We ran DFT-r2SCAN on InCuO2 [P4mm, No. 99] and found that its density of states within about 0.2 eV of the Fermi energy is 0.292 states/eV per atom and its average band velocity magnitude at EF is 5.705 10⁵ m/s.
We ran LDA (VWN) on 3R-NbS2 [R3m, No. 160] and found that its density of states within about 0.2 eV of the Fermi energy is 0.860 states/eV per atom and its average band velocity magnitude at EF is 2.542 10⁵ m/s.
When ScAuGa [P63mc] (+1.6% biaxial strain in the (0001) plane, other dimensions held) is calculated with AM05, the calculated band gap is 0.0 eV.
When CdPbS2 [Cm, No. 8] (under 0.5 GPa) is calculated with r²SCAN+rVV10, the distance from Pb to its farthest first-shell neighbor is 2.897 Å and the change in cell volume is -1.212 %.
When In2AlAs3 [I-4m2] (on the lattice of In2AlP3) is calculated with PET-MAD-S 1.6 (machine-learned potential), the c44 is 39.93 GPa, the Poisson's ratio νH in the Hill approximation is 0.362, the isotropic aggregate VP is 4.835 km s⁻¹, the vt (polycrystal) is 2.250 km s⁻¹ and the Debye temperature from elastic constants is 262.0 K.
We ran AM05 on Ga3In2N5 [R3m, No. 160] (remark: doubtful: the gap is so narrow that the bands may be inverted) and found that its me* is 0.06 m_e.
When InTe [P63/mmc, No. 194] is calculated with DFT (LDA), the isotropic aggregate VP is 3.482 km s⁻¹, the vt (polycrystal) is 1.905 km s⁻¹ and the Debye temperature from elastic constants is 205.2 K. Measurements on InTe (I4/mcm) find a Debye temperature of 169 K (single crystal, calorimetric, T^3 term of the specific heat).
We ran PBE+D3(BJ) on Al2B4N5P [P-3m1, No. 164] and found that its lattice parameter a is 2.518 Å, its lattice parameter c is 24.45 Å, its density is 2.452 g/cc and its avg. NN distance rNN is 1.808 Å.
We ran PBEsol+U on CuBF4 [Cmcm, No. 63] (lattice parameters set to NaBF4 values) and found that its calculated band gap is 2.4 eV.
When Al6La [P4/nbm, No. 125] is calculated with PBE+D3(BJ) (remark: doubtful: it includes the strain energy of another functional's geometry), the E_form is -0.2 eV per atom.
When AlIn2Cu3O6 [C2/m, No. 12] (+4.5% biaxial (010) strain at constant perpendicular cell length) is calculated with DFT-PBEsol (remark: doubtful: the gap is so narrow that the bands may be inverted), the me* is 0.46 m_e.
We ran DFT-PBEsol on Zr5SiN8 [R-3m, No. 166] and found that its me* is 0.33 m_e.